Within DFT-HSE06, orthorhombic GeSiO₄ (space group No. 65) is found to have a calculated min. direct gap of 5.457 eV. Within GW (G₀W₀@PBEsol), trigonal In₃GaSe₄ (space group No. 156) is found to have a calculated min. direct gap of 0.903 eV. zinc-blende aluminum arsenide ([001] axis strained uniaxially by +1.5%) was studied in GW (G₀W₀@PBE), where its calculated min. direct gap equals 2.624 eV. In the lab, unstrained AlAs (F-43m) shows a smallest direct gap of 3.02 eV (300 K). Within PBE+D3(BJ), cubic zinc oxide (space group No. 216) is found to have a calculated min. direct gap of 0.741 eV. Measurements on ZnO (F-43m) find a band gap of 3.27 eV (zinc blende). trigonal SnPb₂SeTe₂ (space group No. 164) ([112̄0] axis strained uniaxially by +2.4%) was studied in DFT-PBEsol (remark: doubtful: the gap is so narrow that the bands may be crossed or inverted), where its calculated min. direct gap equals 0.220 eV. Within PBE+D3(BJ), orthorhombic InAlN₂ (space group No. 31) (+1.5% (001) biaxial strain) is found to have a calculated min. direct gap of 1.042 eV. In experiments on Al0.5In0.5N (alloy, wurtzite, P63mc), the optical gap is 2.56 eV (film, sputtered on sapphire, degenerate n-type 10^20-10^21 cm-3, Burstein-Moss shifted). triclinic lithium ditungstate (space group No. 2) (-2% (001) biaxial strain) was studied in optB88-vdW, where its calculated min. direct gap equals 3.667 eV. Experiment gives unstrained Li2W2O7 (P-1) an optical gap of 4.03 eV (powder, absorption onset in UV-Vis diffuse reflectance). Within LAK, GaAs (space group R-3m) (on the lattice of GaP) is found to have a calculated min. direct gap of 1.585 eV. Measurements on unstrained GaAs (zincblende, F-43m) find a band gap of 1.42 eV (300 K, spectroscopic ellipsometry). Within DFT-HSE06, tetragonal Sc₄AlN₅ (space group No. 139) is found to have a calculated min. direct gap of 1.107 eV. A free-standing 2D crystal of Sb₄S₃SeTe₂ (uniaxially strained in-plane by +1.2%, normal to a shortest lattice vector) was studied in HSE06@PBE, where its calculated min. direct gap equals 1.457 eV. Within DFT-PBE, MgHfSi2O7 (space group C2) (-1.2% biaxial strain in the (010) plane) is found to have a calculated min. direct gap of 4.786 eV. Within DFT-PBE, monoclinic magnesium metagermanate (space group No. 8) (+4.5% shear deformation between [010] and [100]) (remark: doubtful: the gap is so narrow that the bands may be crossed or inverted) is found to have a calculated min. direct gap of 0.213 eV. In experiments on unstrained MgGeO3 (Pbca), the optical gap is 5.68 eV (polycrystal, 295 K, diffuse reflectance). rhombohedral YOF (space group R-3m) (+2.4% biaxial strain in the (0001) plane) was studied in HSE06@PBE, where its calculated min. direct gap equals 6.724 eV. As measured, unstrained YOF (R-3m) has a band gap of 7.2 eV (powder). tetragonal Cd₅Se₂Te₃ (space group No. 119) (at a pressure of 2 GPa) was studied in DFT-HSE06, where its calculated min. direct gap equals 1.385 eV. monoclinic Zn₃CdS₂SeTe (space group No. 8) (+0.5% (001) biaxial strain) was studied in HSE06@PBE, where its calculated min. direct gap equals 1.262 eV. Within DFT (LDA), monoclinic Cu₄InGa₃O₈ (space group No. 12) (+1.6% (001) biaxial strain) is found to have a calculated min. direct gap of 0.834 eV. tetragonal MgSn₂ZnO₄ (space group No. 129) (at a pressure of 2 GPa) was studied in optB86b-vdW, where its calculated min. direct gap equals 1.548 eV. rock-salt LiCl (space group Fm-3m) was studied in GW (G₀W₀@LDA), where its calculated min. direct gap equals 8.861 eV. In experiments on it, the band gap is 9.5 eV (rock-salt, approximate). Within B3LYP, rhombohedral Zn₂SnGeO₆ (space group No. 146) is found to have a calculated min. direct gap of 3.248 eV. Within r2SCAN+rVV10, monoclinic HfPtS₂Se₂ (space group No. 12) (remark: doubtful: the k-points may have missed a band edge, or a crossing of bands) is found to have a calculated min. direct gap of 0.781 eV. monoclinic gallium oxide was studied in HSE06@PBE, where its calculated min. direct gap equals 3.675 eV. Experimentally, it has a smallest direct gap of 4.9 eV (β, ARPES). Within PBE0@PBE, a free-standing 2D crystal of InGaSSe (biaxial strain ε∥ = +0.5%) is found to have a calculated min. direct gap of 3.181 eV. Within PBEsol0, cubic lithium orthoantimonate (space group No. 215) is found to have a calculated min. direct gap of 6.032 eV. orthorhombic MgZnO₂ (space group No. 31) (-1% (001) biaxial strain) was studied in DFT-PBE, where its calculated min. direct gap equals 1.790 eV. In the lab, MgZnO2 (alloy, P63mc) shows a band gap of 4.5 eV (film). A sheet of Li4OI2 was studied in PW91, where its calculated min. direct gap equals 4.644 eV. rutile tin dioxide ((001) biaxial strain, ε∥ = +3.6%, ε⊥ = 0) was studied in DFT-PBE, where its calculated min. direct gap equals 0.426 eV. In the lab, SnO2 (P42/mnm) shows a band gap of 3.5 eV (n-type electrode). trigonal ScAlN₂ (space group No. 156) was studied in SCAN, where its calculated min. direct gap equals 3.707 eV. Within rev-vdW-DF2, SnO (space group Fm-3m) (remark: doubtful: the gap is so narrow that the bands may be crossed or inverted) is found to have a calculated min. direct gap of 0.016 eV. In experiments on SnO (P4/nmm), the smallest direct gap is 2.27 eV. Within HSE06@PBE, InGaN2 (space group P-4m2) (-1% biaxial strain in the (001) plane) is found to have a calculated min. direct gap of 1.160 eV. In experiments on In0.5Ga0.5N (alloy, wurtzite, P63mc), the band gap is 1.75 eV (film, 295 K, optical absorption). Within DFT-PBE, rhombohedral GeSn₃S₇Te (space group No. 160) is found to have a calculated min. direct gap of 0.342 eV. Within HSEsol, cubic ScPb₂SbO₆ (space group No. 225) is found to have a calculated min. direct gap of 3.790 eV. stannite Cu₂HgSnSe₄ (space group No. 121) was studied in DFT-HSE06, where its calculated min. direct gap equals 0.283 eV. When it is measured, the band gap is 0.17 eV (tetragonal).